When Zr3PtC [Cmcm] is calculated with r2SCAN, the V/N is 18 Å3/atom.
We ran r2SCAN on GdPt2In [P63/mmc] and found that its V/N is 20 Å3/atom.
When Zr8Hf7CuO32 [I-42m, no. 121] is calculated with r2SCAN, the V/N is 11 Å3/atom.
We ran r2SCAN+rVV10 on GaCdAsS [R3m, no. 160] and found that its V/N is 24 Å3/atom.
When Sn3Y5 [P63/mcm, no. 193] is calculated with r2SCAN+rVV10, the V/N is 28 Å3/atom. In experiments on it, the volume is 28.03 Å³/atom (diffraction).
We ran HSE06 on Ti2MnMgO6 [R3, no. 146] and found that its V/N is 10 Å3/atom.
We ran r2SCAN+rVV10 on HgMg3S4 [I-42m, no. 121] and found that its V/N is 23 Å3/atom.
We ran r2SCAN+rVV10 on L12 AgPt3 and found that its V/N is 15 Å3/atom. Experimentally, it has a volume of 14.83 Å³/atom (diffraction).
We ran HSE06 on TlAgV2O6 [C2/c] and found that its V/N is 16 Å3/atom. In experiments on TlAgV2O6 (C2/c), the volume is 15.63 Å³/atom (diffraction).
We ran r2SCAN+rVV10 on TaZr2Ge2 [P4/mbm, no. 127] and found that its V/N is 18 Å3/atom.
We ran r2SCAN on VCr2C2 [Cmcm] and found that its V/N is 10 Å3/atom. Measurements on it find a volume of 9.27 Å³/atom (diffraction).
We ran r2SCAN on Bi15ScO24 [Pm] and found that its V/N is 17 Å3/atom.
We ran r2SCAN on Ga2AuCuO4 [P-6m2, no. 187] and found that its V/N is 11 Å3/atom.
We ran r2SCANh on GaIn5Lu6O18 [Cm, no. 8] and found that its V/N is 13 Å3/atom.
We ran r2SCAN on Mg4ZnSe5 [Cmc21] and found that its V/N is 25 Å3/atom.
When Nb5Sr4O15 [C2/m, no. 12] is calculated with r2SCAN+rVV10, the V/N is 13 Å3/atom.
We ran HSE06 on spinel CdY2S4 and found that its V/N is 25 Å3/atom.
We ran r2SCAN+rVV10 on Cd3BeS4 [I-42m] and found that its V/N is 22 Å3/atom.
When Al3ScN4 [Amm2, no. 38] is calculated with r2SCANh, the V/N is 11 Å3/atom.
When Tl3Sr5 [I4/mcm, no. 140] is calculated with r2SCAN, the V/N is 39 Å3/atom.
We ran r2SCAN+rVV10 on CdHgPI [Pmma, no. 51] and found that its V/N is 31 Å3/atom.
We ran optB86b-vdW on K2Pt2Ge [C2/c] (no spin) and found that its V/N is 24 Å3/atom.
We ran r2SCAN on MgS2O7 [P-1, no. 2] and found that its V/N is 14 Å3/atom.
When Ir3Np2Ge [P63/mmc, no. 194] is calculated with r2SCAN, the V/N is 18 Å3/atom.
We ran r2SCAN on AlBe4Pt [F-43m, no. 216] and found that its V/N is 10 Å3/atom.
When cubic ZrO2 [Fm-3m] is calculated with r2SCAN, the V/N is 11 Å3/atom. Experimentally, it has a volume of 11.34 Å³/atom (diffraction).
We ran r2SCAN on In3CuSe5 [P1, no. 1] and found that its V/N is 27 Å3/atom.
When WNb3Se8 [P63/mmc, no. 194] is calculated with r2SCAN+rVV10, the V/N is 22 Å3/atom.
When Al2Ti6C [Fm-3m, no. 225] is calculated with r2SCAN, the V/N is 15 Å3/atom.
When Ti3CrSe8 [R-3m, no. 166] is calculated with r2SCAN+rVV10, the V/N is 22 Å3/atom.
When La2NH [R-3m, no. 166] is calculated with r2SCAN, the V/N is 18 Å3/atom.
We ran rev-vdW-DF2 on CdI2-type MgI2 [P-3m1, no. 164] and found that its V/N is 34 Å3/atom. Experimentally, it has a volume of 34.18 Å³/atom (150 K, diffraction).